First-principles data

ordered Mo0.5W0.5 (Cmmm) was studied in GGA-PBE, where its average volume per atom equals 16.0 Å³ per atom.
CoPdGe (cobalt palladium germanide) (P4/nmm) was studied in DFT-LDA (remark: doubtful: it includes the strain energy of another functional's geometry), where its enthalpy of formation equals -0.33 eV per atom.
Na3FeO4 (sodium iron oxide) (Pmn2_1) (ε_biax = +0.8% in the (001) plane) was studied in LDA+U, where its maximum atom-resolved spin moment equals 2.469 μB.
Ti2MoAlC2 (titanium molybdenum aluminum carbide) (P6_3mc) (at a pressure of 7.5 GPa) was studied in RPBE, where its DOS near EF (about ±0.4 eV) equals 0.352 states/eV per atom.
ordered AlSe0.25S0.75 (Pm) was studied in r²SCAN (remark: without LO-TO splitting), where its highest Γ-point phonon frequency equals 493 1/cm.
ordered Sn0.2Si0.8C (R3m) was studied in GFN1-xTB (tight binding), where its average volume per atom equals 11.7 Å³ per atom.
Within r²SCAN, AlSb (aluminum antimonide) (ε_biax = +1% in the (001) plane) is found to have an average volume per atom of 29.9 Å³ per atom. In experiments on unstrained AlSb (F-43m), the volume is 28.86 Å³/atom (diffraction).
Li6CS (P-6m2) was studied in r²SCAN, where its DOS near EF (about ±0.2 eV) equals 0.091 states/eV per atom.
AlBN2 (Cm) was studied in GGA-PBEsol, where its me* equals 0.78 m₀.
Within PBE0@PBE, rock-salt NaF (Fm-3m) (ε_biax = -1% in the (111) plane) is found to have a calculated band gap of 9.09 eV. Measurements on unstrained NaF (rock-salt, Fm-3m) find a band gap of 12.0 eV (approximate).
Within PBE+D3(BJ), BiVS4 (bismuth vanadium sulfide) (P2/m) is found to have a maximum atom-resolved spin moment of 0.027 μB and a spin polarisation of the electronic states near the Fermi level of 29.98 %.
demicheleite-(Cl) (BiSCl) (Pnma) was studied in HSE06@PBE, where its calculated band gap equals 2.41 eV. Measurements on it find a band gap of 1.89 eV (experimental value quoted from Springer Materials).
Within rev-vdW-DF2, SnCdSeTe (P4/nmm) (remark: doubtful) is found to have a DOS near EF (about ±0.2 eV) of 0.194 states/eV per atom.
Within GGA-PBE, ordered ZnS0.5Se0.5 (P3m1) (ε_biax = +1.5% in the (0001) plane) is found to have a calculated lowest direct band-gap energy E_dir of 1.696 eV.
Within DFT-LDA, Mg2TiGeO6 (R3) is found to have a calculated lowest direct band-gap energy E_dir of 3.336 eV.
Within HSE03, ScGa2AlN4 (scandium gallium aluminum nitride) (P-42m) is found to have a calculated band gap of 3.44 eV.
ordered Ta0.5Nb0.5N (P3m1) was studied in PET-OMat-S (machine-learned potential), where its elastic constant C11 equals 209.9 GPa, its elastic constant C12 equals 200.6 GPa, its elastic constant C13 equals 197.0 GPa, its elastic constant C33 equals 439.0 GPa and its elastic constant C44 equals -65.17 GPa.
Al3PAsSb (Imm2) was studied in PET-OMat-S (machine-learned potential), where its lowest optical phonon frequency at Γ (imaginary shown as negative) equals 71.20 1/cm.
Within GGA-PBE, K2TiCl4Br2 (Imm2) (remark: doubtful: it includes the strain energy of another functional's geometry) is found to have an enthalpy of formation of -1.73 eV per atom.
ZrC (zirconium carbide) (Fm-3m) (with the lattice vectors of TiC) was studied in SCAN, where its DOS near EF (about ±0.2 eV) equals 0.114 states/eV per atom.
BAlAsSb (R3m) was studied in GGA-PBEsol (remark: without LO-TO splitting), where its highest Γ-point phonon frequency equals 601 1/cm.
Cu2TaNbO6 (copper tantalum niobium oxide) (R-3) was studied in MACE-MPA-0 (machine-learned potential), where its enthalpy of formation equals -2.05 eV per atom.
Within PET-MAD-S 1.6 (machine-learned potential), Na2WSe4 (sodium tungsten selenide) (Fd-3m) is found to have a Voigt–Reuss–Hill shear modulus of 11.93 GPa, a VRH Young's modulus of 30.95 GPa, an elastic constant C11 of 48.74 GPa, an elastic constant C12 of 13.85 GPa and an elastic constant C44 of 9.21 GPa.
YAlO3 (R-3c) was studied in r²SCAN, where its calculated lowest direct band-gap energy E_dir equals 5.782 eV.